First-principles data

At the HSE06 level, double perovskite Ba₂YSbO₆ shows a theoretical band gap Eg of 5.73 eV.
According to HSE06, triclinic LaBi₃Ni₄O₁₂ [P1] has a theoretical band gap Eg of 0.46 eV.
According to r2SCAN, trigonal ScIr₂O₆ [P-31m] has a bulk modulus K of 186 GPa.
At the r²SCAN+DMFT at 600 K with a fixed double counting level, cubic VCo [Pm-3m] shows a percentage of magnetic-ion-derived states at the poorer edge of the DMFT gap Eg, reported as 0 if Eg is zero or set by a wide band of 0.00 %.
According to r2SCAN, half-Heusler ScAuPb has a bulk modulus K of 88 GPa.
According to LDA against the same mixture relaxed again, Al2CS [I-42d] (compare: mixture) has a LDA energy relative to the mixture of competing phases of -25 meV atom⁻¹.
At the r2SCAN level, Ti6ON5 [C2/m] shows a crystallographic density Dx of 5.41 g/cc, a ΔE vs. competing phases of 3 meV atom⁻¹, a crystal binding energy relative to isolated atoms of 6.66 eV/atom and a DOS at EF of 0.49 per eV per atom.
According to the RPA on formation and cohesion (on r²SCAN's orbitals), hexagonal HfRh₆Ge₃P [P-6m2] has an E_coh (RPA) of 5.67 eV/atom and a RPA energy of formation ΔEf of -0.66 eV/atom.
According to r²SCAN+D4, a (0001)-oriented trigonal Bi₃SeS₂ surface [P-3m1] has an E_surf of 0.12 J m⁻².
According to r2SCAN, BeCdSi2As4 [I-4] has an atomic volume of 21.4 A^3/atom.
At the r2SCAN level, a (10-2)-oriented monoclinic MnFeGe₂ surface [P2₁] shows an E_surf of 0.96 J m⁻².
According to PBEsol+DMFT at 600 K with J = 0 eV and a fixed double counting, cubic Co₄Ga₃Ge [Im-3m] (j: 0.0, double counting: fixed, bands: pbesol, kelvin: 600) has a percentage of magnetic-ion-derived states at the poorer edge of the DMFT gap Eg, reported as 0 if Eg is zero or set by a wide band of 0.00 %.
According to r²SCAN+rVV10, a (100)-oriented monoclinic TeBrCl surface [P2₁/c] has an ionization potential (IP) of 5.88 eV.
At the r2SCAN level, orthorhombic La₃Co₂Ga₃ [Cmcm] (spin-paired calculation) shows a crystallographic density Dx of 7.29 g/cc, a crystal binding energy relative to isolated atoms of 4.08 eV/atom and a DOS at EF of 0.968 per eV per atom.
At the r2SCAN level, tetragonal Y₂Ni₄GeP₃ [P4mm] shows an atomic volume of 14.4 A^3/atom.
According to r2SCAN, a (010)-oriented orthorhombic Mn₂Pd₅Sn surface [Pbam] has an E_surf of 1.48 J m⁻².
According to HSE06, fluoborite (Mg₃(BO₃)F₃) has a theoretical direct band gap of 7.66 eV.
At the HSE06 under pressure (with r²SCAN's cells and pressures) level, tetragonal LiSrN [P4₂/mmc] shows a volume deformation potential aV of the smallest direct HSE06 gap of -2.99 eV.
At the r2SCAN level, a (211)-oriented tetragonal CdAs₂ surface [I4₁22] (remark: perhaps lowered by a distortion) shows an E_surf of 0.52 J m⁻².
At the r2SCAN level, hexagonal GdZnGe [P6₃/mmc] shows a largest atomic magnetic moment of 7.11 μB, a saturation magnetisation μ_0M_s of 0.00 T, an absolute DOS spin polarization at EF of 0.00 % and an energy advantage of parallel spin alignment over the best alternative arrangement of -9 meV per magnetic atom.
According to r2SCAN, Sr2YOsO6 [P21/c] has a largest atomic magnetic moment of 1.37 μB, a saturation magnetisation μ_0M_s of 0.00 T and an energy advantage of parallel spin alignment over the best alternative arrangement of -48 meV per magnetic atom. As measured, it has an ordered moment of 1.91 μB (powder, for Os, neutron diffraction).
According to r2SCAN, Ca2MnPt2 [Immm] has a shear modulus G of 37 GPa and a Young's modulus of 96 GPa.
According to HSE06, crystalline pyrazine (C₄H₄N₂) has a theoretical band gap Eg of 3.89 eV.
According to r2SCAN, hexagonal MoRu₃ [P-6m2] has a shear modulus G of 151 GPa and a Young's modulus of 391 GPa.